Calculated properties

According to PET-MAD-S 1.6 (machine-learned potential), Pt2Pd2GeSi [No. 8] (under uniaxial strain of +1.2% in the [010] direction) (remark: doubtful) has an energy difference ΔE with respect to the unstrained lattice of 0.923 meV/atom and an applied uniaxial stress (σ > 0 for tension) of 1.511 GPa. At the HSE06@PBE level, AlSbO4 [P3121] (+3% biaxial strain in the (0001) plane) shows a calculated E_g of 4.40 eV. At the GFN1-xTB (tight binding) level, GeSi4C5 [No. 156] (fixed SnSi4C5 cell) (remark: without LO-TO splitting) shows a maximum zone-center phonon frequency (no LO-TO splitting) of 742 cm⁻¹. At the r2SCAN level, Mo3ReS8 [No. 187] (remark: doubtful: it includes the strain energy of another functional's geometry) shows an enthalpy of formation of -0.82 eV/atom. At the PBEsol level, CdMgTe2 [No. 156] (-1.6% equibiaxial strain in (0001)) shows a mean atomic volume of 33.2 Å^3/atom. According to PBEsol, HfSnTe4 [No. 74] has a density of states within about 0.4 eV of the Fermi energy of 0.495 states/eV per atom. According to PBE+D3(BJ), VWS3Te [No. 156] has a net magnetization of 0.11 μB/atom. According to BKS (force field), coesite (SiO2) [C2/c] (+1.5% biaxial strain in the (001) plane) has an energy difference ΔE with respect to the unstrained lattice of 3.736 meV/atom and an average in-plane stress (tensile positive) of 3.479 GPa. At the PBEsol level, ZrTaSe2Te2 [No. 10] shows a density of states within about 0.2 eV of the Fermi energy of 0.510 states/eV per atom, a Hill-averaged shear modulus G_H of 22.89 GPa and a VRH-averaged elastic modulus E of 54.87 GPa. According to LDA, Sn2Pb4C3Ge3 [P3m1] has a density of states within about 0.4 eV of the Fermi energy of 0.325 states/eV per atom. According to PBEsol, fluorite CaF2 (+1% biaxial (001) strain at constant perpendicular cell length) has a m_h* (harmonic average over directions) of 1.971 mₑ. According to PBEsol+D3, sphalerite ZnTe has a mean atomic volume of 27.0 Å^3/atom. Experiment gives ZnTe (F-43m) a volume of 28.08 Å³/atom (diffraction). At the PBE+D3(BJ) level, zinc blende GaAs [No. 216] (under uniaxial strain of -0.8% in the [110] direction) shows a softest optical mode frequency at q = 0 (negative if unstable) of 268.8 cm⁻¹. According to PBE+D3+SOC, Mg2CdZnSe4 [No. 6] (remark: doubtful: it includes the strain energy of another functional's geometry) has an enthalpy of formation of -0.93 eV/atom. At the optB88-vdW level, W3MoSe2Te6 [No. 6] shows an enthalpy of formation of -0.15 eV/atom. At the PBEsol level, YGaAlN3 [Imm2] (at 4 GPa) shows a mean atomic volume of 10.7 Å^3/atom.